Computed values

DFT-HSE06 run on barium iron sulfide (BaFe2S4) (space group Cccm) finished: theoretical least direct gap = 2.92 eV
DFT-HSE06 run on lithium magnesium bismuth telluride (LiMg3BiTe2) (space group Pmn2_1) finished: theoretical least direct gap = 1.57 eV
DFT-HSE06 run on high-pressure clinoenstatite (MgSiO3) (space group C2/c) finished: theoretical least direct gap = 6.78 eV; vs lab value: MgSiO3 (enstatite, Pbca): band gap 8.8 eV (300 K, normal-incidence specular reflectance)
DFT-r2SCAN run on ZrSi2N4 (space group P6_122) finished: theoretical least direct gap = 2.37 eV
DFT-HSE06 run on MgTe (space group P63/mmc) finished: theoretical least direct gap = 1.33 eV; vs lab value: MgTe (F-43m): band gap 3.6 eV
DFT-r2SCAN run on scandium gallium hafnium oxide (ScGaHfO5) (space group P2/m) finished: theoretical least direct gap = 4.37 eV
DFT-HSE06 run on Sr12Pb4Po3Te13 (space group R3m) finished: theoretical least direct gap = 1.72 eV
DFT-r2SCAN run on MnTc3O8 (space group P2) finished: theoretical least direct gap = 0.79 eV
DFT-r2SCAN run on Ge3N4 (space group I-42m) finished: theoretical least direct gap = 2.49 eV
DFT-HSE06 run on manganese vanadium telluride (Mn3VTe4) (space group P6_3/mmc) finished: theoretical least direct gap = 1.61 eV
r²SCAN+U run on CdFe4V2O12 (space group P1) finished: theoretical least direct gap = 2.32 eV
r²SCAN+rVV10 run on lanthanum phosphide (LaP2) (space group P2_1/c), spin-unpolarized finished: theoretical least direct gap = 1.07 eV
r²SCANh run on Cs8In6Si7O26 (space group P1) finished: theoretical least direct gap = 3.45 eV, density = 4.96 g/cm³, energy above competing phases = 72 meV/atom
DFT-HSE06 run on Sb2Se2S (space group Pnma) finished: theoretical least direct gap = 1.58 eV; vs lab value: Sb2Se2S (alloy, Pnma): band gap 1.25 eV (nanostructure, optical absorption)
DFT-HSE06 run on TeO2 (space group P21/c) finished: theoretical least direct gap = 4.37 eV; vs lab value: TeO2 (alpha-TeO2 (paratellurite), P41212): smallest direct gap 3.79 eV (powder, diffuse reflectance spectroscopy)
DFT-HSE06 run on sodium tin oxide (Na4SnO4) (space group P-42_1c) finished: theoretical least direct gap = 3.70 eV, theoretical band gap with spin-orbit coupling = 3.69 eV
r²SCAN+U run on praseodymium cobalt oxide (PrCoO3) (space group Cmcm) (remark: 4f levels left out) finished: theoretical least direct gap = 1.44 eV
DFT-r2SCAN run on MgInO2 (space group Immm) finished: theoretical least direct gap = 1.09 eV
DFT-r2SCAN run on aluminum niobium oxide (Al2NbO5) (space group Pnnm) finished: theoretical least direct gap = 0.65 eV
DFT-HSE06 run on neodymium aluminum molybdenum oxide (Nd2AlMoO6) (space group P2_1/c) (remark: 4f levels left out) finished: theoretical least direct gap = 3.19 eV
DFT-HSE06 run on ThZr2Se3S3 (space group P31m) finished: theoretical least direct gap = 2.35 eV, theoretical band gap with spin-orbit coupling = 1.93 eV
r²SCAN+U run on Ti3SiO6 (space group P-1) finished: theoretical least direct gap = 1.26 eV
DFT-HSE06 run on NaAl22As13Te14 (space group F-43m) finished: theoretical least direct gap = 1.86 eV, theoretical band gap with spin-orbit coupling = 1.65 eV, density = 4.18 g/cm³, energy above competing phases = 42 meV/atom
DFT-HSE06 run on Li2PO3F (space group Pnma) finished: theoretical least direct gap = 7.21 eV, density = 2.41 g/cm³